Calculated properties

1. AcAgO6Te [P312]: rSCAN (remark: doubtful: it includes the strain energy of another functional's geometry) formation enthalpy -1.63 eV/atom
2. SSeV [Cm]: r²SCAN+D3(BJ) cell volume per atom 18.9 Å3/atom
3. Ag2Ir5 [I4/mmm]: PBEsol elastic stiffness constant C33 337.3 GPa, elastic stiffness constant C44 116.7 GPa, Poisson's ratio (Voigt–Reuss–Hill average) 0.288, polycrystalline longitudinal elastic wave velocity vl 4.759 km s⁻¹, shear sound speed (polycrystalline) 2.598 km s⁻¹, Debye temperature (elastic) 351.8 K
4. In4GeSb2Te [I-42m]: HSE06 formation enthalpy -0.22 eV/atom
5. K2O [P42/mnm]: r2SCAN D_calc 2.027 g/cm³, mean nearest-neighbour distance 2.654 Å, lattice constant a 6.052 Å, c 4.214 Å, mean distance between the potassium site and the 3 closest atoms 2.658 Å [measured: K2O (Fm-3m): density = 2.35 g/cm³]
6. C3H5AuClN [P21/m], at 8 GPa: HSE06+BSE binding energy of the first direct exciton 1.105 eV, first bright exciton energy EX 2.840 eV, 589 nm refractive index with excitonic contributions included 2.237
7. Al2NiRu2 [I4mm], +2.4% uniaxial strain along [001]: r2SCAN average strain perpendicular to the loading direction -0.870 %
8. NbSiV2 [Ama2], -0.5% biaxial strain in the (100) plane: PBEsol density of states within about 0.2 eV of the Fermi energy 1.291 states/eV per atom, elastic strain energy 0.486 meV atom⁻¹, mean in-plane stress σ∥ (positive = tensile) -1.930 GPa
9. Al3Hf4Ti [Fmmm], +1.5% biaxial strain in the (001) plane: r2SCAN cell volume per atom 19.1 Å3/atom
10. coronene (C24H12), at 6 GPa: HSE06+D3 computed bandgap 2.65 eV [measured: C24H12 (P21/c): optical gap = 2.8 eV (film, 100 nm, electron energy-loss spectroscopy)]
11. C2H6Cd [P2_1/c]: r²SCAN+D3(BJ) lattice constant b 7.469 Å, c 7.760 Å, D_calc 2.632 g/cm³, mean nearest-neighbour distance 1.207 Å, interaxial angle β in the conventional cell 117.8 deg, shortest H–neighbor distance in the first coordination shell 1.090 Å
12. Al4Ir4Mn2NiPtZr4 [I-42m]: HSE06 computed bandgap 0.00 eV
13. Ba2IrCuO6 [Fm-3m]: PBEsol (remark: doubtful) mean distance between the copper site and the 6 closest atoms 2.091 Å
14. Al3Ca3O14Sn2V [P321]: r2SCAN (remark: doubtful) electron band mass 2.66 m_e
15. Ag2CuIn [P3m1], at 4 GPa: PBEsol (remark: doubtful) density of states within about 0.2 eV of the Fermi energy 0.266 states/eV per atom
16. Al3CNP2Si [Pm], on the lattice of Ga3SiCP2N: HSE06 computed minimum direct band gap 1.437 eV